{"compound": "Sr7Nb2O12 (strontium niobium oxide)", "space_group": "No. 13", "system": "(100)-oriented surface", "method": "r2SCAN meta-GGA", "remark": "on (100), next to O and Sr", "Ea(H2(g) dissociative adsorption, r2SCAN) [eV]": 0.18, "ΔE‡_diss(H2*, r²SCAN) [eV]": 0.29, "energy of the H2 dissociation transition state with the r2SCAN functional [eV]": 0.18, "r2SCAN final-state (FS) energy of H2 split into neighbouring adsorbates [eV]": 0.05}
{"compound": "Be4ThN4 (beryllium thorium nitride)", "space_group": "No. 87", "method": "r2SCAN meta-GGA", "calculated density [g cm⁻³]": 6.78, "cohesion energy [eV per atom]": 5.72}
{"compound": "LiNi16Si24Te8", "space_group": "No. 164", "system": "(0001)-oriented surface, slab: large", "method": "RPBE", "remark": "relaxed again to a volume 8% larger than its try's", "adsorption energy of OH calculated with the RPBE functional [eV]": 0.06, "adsorption energy of H2O calculated with the RPBE functional [eV]": -0.57, "difference in adsorption energies ΔΔE_ads(OH − H2O) at the RPBE level [eV]": 0.63}
{"compound": "Rb2LiInF6 (rubidium lithium indium fluoride)", "space_group": "No. 225", "method": "r2SCAN meta-GGA", "bulk modulus K [GPa]": 47}
{"compound": "Gd12Al17Si3O45N3", "space_group": "No. 1", "system": "site: Gd1", "method": "PBEsol ΔSCF, scaled to measurement", "estimated lowest 4f→5d absorption energy of Ce³⁺ [eV]": 1.94}
{"compound": "BeWO4 (beryllium tungsten oxide)", "space_group": "No. 223", "method": "HSE06 hybrid DFT", "E_f [eV per atom]": -2.37}
{"compound": "Y7H2O7F5", "space_group": "No. 146", "method": "an estimate of Ce³⁺'s light (r2SCAN+U ΔSCF and a learned potential's force constants)", "estimated ΔE_Stokes(Ce³⁺) [eV]": 0.33, "est. emission FWHM per band (Ce³⁺ doublet, 300 K) [meV]": 303}
{"compound": "wurtzite ZnTe", "method": "r2SCAN meta-GGA", "total magnetic moment per atom [Bohr magnetons per atom]": 0.00}